{"formula": "ZrMo2O8", "case": "free-standing 2D crystal, biaxial in-plane strain ε = +0.5%", "xc": "r²SCAN", "remark": "doubtful", "hole effective mass m_h* harmonically averaged over directions [m0]": 5.814}
{"formula": "HfSiO4", "sg": "No. 216", "xc": "GGA-PBEsol", "remark": "without LO-TO splitting", "top zone-centre optical mode [cm-1]": 1071, "measured": "HfSiO4 (I41/amd): highest zone-centre phonon 1022 cm⁻¹ (powder, Raman spectroscopy)"}
{"formula": "ordered Sc0.5Ga0.5N", "sg": "No. 156", "case": "(11-20)-plane biaxial strain: +3%", "xc": "GGA-PBE", "remark": "doubtful", "hole effective mass m_h* harmonically averaged over directions [m0]": 0.931}
{"formula": "K2TaNbO6", "sg": "Fm-3m", "xc": "MACE-MPA-0 (machine-learned potential)", "longitudinal acoustic velocity (polycrystalline average) [km s⁻¹]": 7.421, "aggregate shear-wave velocity V_S [km s⁻¹]": 4.367, "Debye characteristic temperature from elastic data [K]": 609.4}
{"formula": "magnesite (MgCO3)", "sg": "R-3c", "xc": "GGA-PBEsol", "calculated electronic band gap [eV]": 4.9}
{"formula": "dhcp Al", "sg": "No. 194", "case": "(0001)-plane biaxial strain: +3%", "xc": "CHGNet 0.3.0 (machine-learned potential)", "E_strained − E_unstrained [meV atom⁻¹]": 3.249, "average in-plane stress (tensile positive) [GPa]": 1.065}
{"formula": "h-WO3", "sg": "No. 191", "xc": "GGA-PBEsol", "cell parameter a [Å]": 7.379, "c [Å]": 3.794, "density [g/cm^3]": 6.456, "nearest-neighbor distance averaged over all atoms [Å]": 1.898, "d_min(O–first shell) [Å]": 1.897, "longest O bond length in the first coordination shell [Å]": 1.900, "measured": "a = 7.298, c = 3.899 Å (powder, diffraction); WO3 (P21/c): density 7.16 g/cm³ (crystalline, approximate)"}
{"formula": "ordered TiSi0.875Ge0.125", "sg": "No. 69", "xc": "PET-MAD-S 1.6 (machine-learned potential)", "remark": "without LO-TO splitting", "top zone-centre optical mode [cm-1]": 400}
{"formula": "Ta5NbC2N4", "sg": "No. 8", "case": "+3% strain along the [001] axis, no transverse cell relaxation", "xc": "GGA-PBE", "near-Fermi-level density of states (DOS, window half-width ≈ 0.4 eV) [states/eV per atom]": 0.241, "E_strained − E_unstrained [meV atom⁻¹]": 15.32, "uniaxial stress (+ tensile, − compressive) [GPa]": 13.81}
{"formula": "La2CoNi", "sg": "R3m", "xc": "rev-vdW-DF2", "calculated electronic band gap [eV]": 0.0}
{"formula": "Hf2WPtSi4", "sg": "Pm", "xc": "GGA-PBE", "mean first-shell distance ⟨R⟩ for the Hf site [Å]": 2.882}
{"formula": "KPb2O6I", "sg": "No. 225", "xc": "optB88-vdW", "remark": "doubtful: it includes the strain energy of another functional's geometry", "heat of formation [eV/atom]": -0.9}